Computed values

* MnCuGa (P6₃/mmc), +2.4% (112̄0) biaxial strain: PBEsol+DMFT max. long-lived d moment (PM state) 3.385 μ_B, largest instantaneous d-shell magnetic moment 3.564 μ_B
* AgGeSeF (P4/nmm): hybrid DFT (HSE06) calculated minimum vertical band gap 2.161 eV
* RhPt₃B₄ (C222): AM05 (remark: doubtful: it includes the strain energy of another functional's geometry) ΔHf -0.1 eV atom⁻¹
* ordered Ge₀.₂₅Si₀.₇₅ (I4̄2d), uniaxially strained by -3% along [100]: LMBJ calculated band-gap energy 0.7 eV
* ordered Sn₀.₂₅Si₀.₂₅Ge₀.₅ (Pmm2), uniaxially strained by -2.4% along [100]: DFT (PBEsol) volume per atom 24 A^3/atom
* YZrB₄ (P6/mmm), m/n superlattice, m = 1, n = 1: r²SCAN+rVV10 ΔHf -0.9 eV atom⁻¹
* marcasite-type OsSb₂: DFT (PBEsol) bulk modulus B 144 GPa
* ordered Ge₀.₃Si₀.₇ (Imm2), uniaxially strained by +0.5% along [010]: DFT (PBEsol) (remark: without LO-TO splitting) highest optical phonon frequency at Γ 492 cm^-1; vs expt.: Ge0.3Si0.7 (alloy, Fd-3m): highest zone-centre phonon 499 cm⁻¹ (film, Raman)